Computed values

Within DFT (r2SCAN), Cu2SeBr (R3m) is found to have a unit-cell edge length a of 3.887 Å and a lattice parameter c of 19.79 Å.

Within RPBE, the (100) surface of beta-Ga2O3 (C2/m) (18.2 Å film) is found to have an ionisation energy of 6.9 eV.

Within DFT (PBEsol), CaMg3Se4 (Pm-3m) is found to have a K_0 of 61 GPa.

InGaAl4N6 (Cm) was studied in DFT (r2SCAN), where its E_form equals -1.2 eV per atom.

Within AM05, the (11-20) surface of ilmenite CdSnO3 (R-3) (5.5 Å film) (remark: doubtful: it includes the strain energy of another functional's geometry) is found to have a surface formation energy of 1.0 J/m^2.

An In substitutional on Si in Na2CdSiO4 (C2221) (substitution level 1/4) was studied in SCAN, where its net magnetic moment of the simulation cell (spin only) equals 1 μ_B and its maximum atom-resolved spin moment equals 0.197 μ_B.

Within optB88-vdW, an Al substitutional on Sn in NbSnS4 (P-3m1) (substitution level 1/4) is found to have a density of states within about 0.4 eV of the Fermi energy of 0.463 states/eV per atom.

Within PBE0@PBE, c-silicon(1 1 1) (film thickness: 6.3 Å, termination: H) is found to have a calculated band gap of 2.7 eV. Experimentally, bulk Si (diamond cubic, Fd-3m) has a band gap of 1.12 eV (300 K, absorptance spectroscopy with Tauc analysis).

A Ge substitutional on Ga (site 2 of 2) in ordered Ga0.5Al0.5N (P3m1) (substitution level 1/8) was studied in PBE+rVV10L (remark: doubtful: it includes the strain energy of another functional's geometry), where its energy of substitution equals 2.5 eV.

A neutral Al monovacancy (site 1 of 4) in Al6As3SbP2 (Cm) (cell size N_atoms = 36) was studied in hybrid DFT (HSE06) (remark: doubtful), where its calculated widest band gap in the vicinity of the Fermi level equals 0.731 eV, its net magnetic moment of the simulation cell (spin only) equals 0.000 μ_B and its maximum atom-resolved spin moment equals 0.000 μ_B.

The (11-20) surface of Si2GeSn (R3m) (6.2 Å film, hydrogen-capped) was studied in PBE+D3, where its E_vac − E_CBM equals 3.2 eV.

Within DFT (r2SCAN), a neutral Se monovacancy (site 2 of 3) in a sheet of arsenic triselenide (supercell of 30 atoms, under arsenic-rich conditions) (remark: doubtful: it includes the strain energy of another functional's geometry) is found to have a defect formation enthalpy ΔH_f of 1.3 eV.

Within HSE06@PBE, ordered Hf0.5Zr0.5O2(0 1 0) (Pmmn) (7.2-Å-thick slab) is found to have an ionisation energy of 7.2 eV.

Within revPBE, Cd substituting for Li in LiF2H (R-3m) (1 in 16) is found to have a net magnetic moment of the simulation cell (spin only) of 1 μ_B and a maximum atom-resolved spin moment of 0.280 μ_B.

Within DFT (PBE), a Bi substitutional on Se in CaY2Te2Se2 (P2/m) (substitution level 1/8) is found to have a net magnetic moment of the simulation cell (spin only) of 1 μ_B and a maximum atom-resolved spin moment of 0.636 μ_B.

The (11-20) surface of Cd2ZnTe3 (P3m1) (9.2 Å film) was studied in HSE06@PBE, where its ionisation energy equals 5.8 eV.

Within PBE+D3(BJ), rhombohedral antimony(10-11) (R-3m) (14.4-Å-thick slab) is found to have a work function of 4.4 eV. As measured, Sb (R-3m) has a work function of 4.7 eV.

In6AlGaN8 (Pm) was studied in PET-MAD-S 1.6 (machine-learned potential), where its volume per atom equals 14 A^3/atom.

Within PBE+D3(BJ), an In substitutional on Sn (site 1 of 2) in MgZnSn4O10 (Amm2) (substitution level 1/12) is found to have a maximum atom-resolved spin moment of 0.144 μ_B.

Within rev-vdW-DF2, the (010) surface of NbW2Mo (Imm2) (6.8 Å film) is found to have a density of states within about 0.2 eV of the Fermi energy of 0.996 states/eV per atom.

Within DFT (PBE), AlBAs2(1 1 0) (C2/m) (3.5-Å-thick slab) is found to have a calculated band gap of 0.3 eV.

A two-dimensional (2D) nanosheet of thallium(I) oxide (R-3m) (4-layer) was studied in r2SCAN+D3(BJ), where its cleavage energy equals 0.4 J/m^2.

B substituting for C (next to 6 Ta) in ZrTa2C3 (P-3m1) (8.33% B) was studied in DFT (PBE), where its density of states within about 0.4 eV of the Fermi energy equals 0.287 states/eV per atom.

The (001) surface of rock-salt PbSe (Fm-3m) (9.3 Å film) was studied in DFT (r2SCAN), where its ionisation energy equals 4.6 eV.